Simulation summary

Q: What does HSE06+D3 give for V2CAs MAX phase?
A: The formation energy is -0.71 eV per atom.

As measured, GaSb (F-43m) has a = 6.09 Å (cubic, single crystal).
Q: What does DFT-r2SCAN give for zinc-blende GaSb (F-43m)?
A: The lattice constant a is 6.130 Å.

Measurements on YB6 (Pm-3m) find a bulk modulus of 165.9 GPa (cubic CaB6-type, 300 K, synchrotron X-ray diffraction in diamond anvil cell).
Task: estimate the rVV10 result for yttrium hexaboride (Pm-3m, No. 221).
Answer: bulk modulus 172 GPa

Task: estimate the DFT-PBEsol result for CsCl-type PdIn.
Answer: longitudinal speed of sound 4.14 km/s, transverse speed of sound 1.80 km/s and Debye temperature 229 K

Q: What does r2SCANh give for KH (Fm-3m)?
A: The calculated band gap is 4.51 eV.

When InPS4 (I-4) is measured, the volume is 23.87 Å³/atom (diffraction).
Task: estimate the revPBE result for InPS4 (I-4, No. 82).
Answer: volume 28.1 Å³ per atom

Experimentally, FeCr2O4 (Fd-3m) has a bulk modulus of 203.3 GPa (chromite, spinel, single crystal, 298 K, adiabatic).
Task: estimate the revPBE+D3 result for FeCr2O4 (Fd-3m) (remark: D3 may have made this false).
Answer: bulk modulus 182 GPa

When Ba3Ho2P4S16 (Pbcn) is measured, the volume is 24.58 Å³/atom (293 K, diffraction).
Task: estimate the vdW-DF-cx result for Ba3Ho2P4S16 (Pbcn).
Answer: volume 24.0 Å³ per atom